Computed values

Within band alignment in G0W0 (on r2SCAN's bands), the (11-20) surface plane of CdGaAsS [R3m] is found to have a G0W0 ionization potential of 6.14 eV and a G0W0 electron affinity of the most stable surface of 4.49 eV.

Within r2SCAN+rVV10, intermetallic NiCu2 [P-3m1] (remark: the magnetic order is undecided) is found to have a net magnetic moment μ of 0.00 μB/atom.

TbPt2Be2 [P4/nmm] was studied in r²SCAN, where its enthalpy of formation equals -0.98 eV/atom.

Within r2SCAN+rVV10, the (3-1-21) surface plane of intermetallic VZn6 [R-3] is found to have an E_vac − E_F of 4.43 eV.

La16Mo7TeO48 [Cm] was studied in HSE06, where its calculated band gap equals 4.52 eV.

tetragonal platinum(II) oxide was studied in r²SCAN, where its cell volume per atom equals 12.9 Å³ per atom. Experiment gives it a volume of 12.34 Å³/atom (diffraction).

Within r2SCAN+rVV10, BiZr2O2 [I4/mmm] is found to have a bulk modulus B_0 of 147 GPa.

Within r2SCAN+rVV10, the magnesium vanadium oxide MgV2O5 [Cmcm] is found to have an enthalpy of formation of -2.75 eV/atom.